| Formula | Space group | Case | Method | Result | measured |
|---|---|---|---|---|---|
| tetragonal FeCu₄Al₅ intermetallic | No. 123 | point defect Ru_{Fe}, 1 in 4 | GGA-PBEsol | electronic density of states near the Fermi level (within about 0.4 eV) 0.308 states/eV per atom | - |
| TaNiB2 | Pnma | - | r²SCAN | cell volume per atom 9.5 Å3/atom | volume 9.58 Å³/atom (diffraction) |
| tetragonal Na₂Au intermetallic | No. 140 | (1 0 1) slab, 10.9 Å film | vdW-DF-cx | electron work function 2.37 eV | - |
| monoclinic scandium aluminum gallium nitride (Sc₄AlGaN₆) | No. 12 | (0 1 0) slab, 13.8 Å film | r²SCAN | CBM depth below vacuum 2.44 eV | - |